NaInTe₂ in I4/mcm, at 1 GPa by HSE06@PBE -> calculated direct band gap 1.463 eV
lithium metaborate in I4̄2d, [001] axis strained uniaxially by -1.5% by DFT (PBE) -> calculated direct band gap 7.524 eV [expt.: unstrained LiBO2 (P21/c): optical gap = 7.56 eV (vacuum-UV transmission cutoff)]
GaAlBN₃ in P3m1 by r²SCAN+rVV10 -> calculated direct band gap 3.814 eV
ordered GeSe₀.₂₅Te₀.₇₅ in C2/m by DFT (r2SCAN) -> calculated direct band gap 0.252 eV
ordered Cd₀.₅Zn₀.₅O in Pmc2₁ by hybrid DFT (HSE06) -> calculated direct band gap 1.526 eV
K₂PdC₂ in P3̄m1, [0001] axis strained uniaxially by +1.2% by rSCAN -> calculated direct band gap 1.657 eV [expt.: unstrained K2PdC2 (P-3m1): smallest direct gap = 2.55 eV (powder, diffuse reflectance)]
ordered In₀.₇₅Ga₀.₂₅P in P4̄3m by PBE0@PBE -> calculated direct band gap 2.309 eV [expt.: In0.75Ga0.25P (P63mc): band gap = 1.6 eV (nanostructure, 10 K, photoluminescence assigned to band-to-band emission)]
InGaO₃ in Cm by HSE03 -> calculated direct band gap 2.554 eV [expt.: InGaO3 (β-Ga2O3 type, C2/m): band gap = 3.3 eV (approximate)]